First-principles data

With PBEsol, we obtain for In₂Al₅P₇ in No. 119 a ΔE_f of -0.5 eV/atom.

With r2SCAN, we obtain for hexagonal close-packed Al a volume of 16 Å3/atom. In experiments on Al (Fm-3m), the volume is 16.60 Å³/atom (diffraction).

With LAK, we obtain for Pt (+2.4% biaxial strain in the (111) plane, other dimensions held) a calculated energy band gap of 0.0 eV. Experiment gives unstrained Pt (Fm-3m) a band gap of 0 eV (a metal, no gap).

Calculations on GeSi2O6 in C2/c with PBE yield a density of 3.678 g/cc, a mean NN distance of 1.656 Å, a cell parameter a of 9.497 Å, a cell parameter along the b axis of 8.562 Å, a length of lattice vector c of 5.316 Å and a β angle of the conventional unit cell of 110.1 degrees.

With HSE06, we obtain for In₇AlP₈ in No. 111 a calculated minimum direct energy gap of 1.685 eV.

With PBE, we obtain for GeSi₂N₄ in No. 9 (-2.4% uniaxial strain along [010]) a volume of 10 Å3/atom.

With PBE, we obtain for LaB₂C₂ in No. 127 a cell parameter a of 5.402 Å, a length of lattice vector c of 3.983 Å, a density of 5.274 g/cc, a mean NN distance of 1.798 Å, a minimum first-shell distance around La of 2.842 Å and a maximum first-shell La–neighbour separation r_max of 2.889 Å. In experiments on it, a = 5.402, c = 3.959 Å (diffraction).

With r2SCAN+rVV10, we obtain for PbGe in No. 216 a calculated energy band gap of 0.0 eV.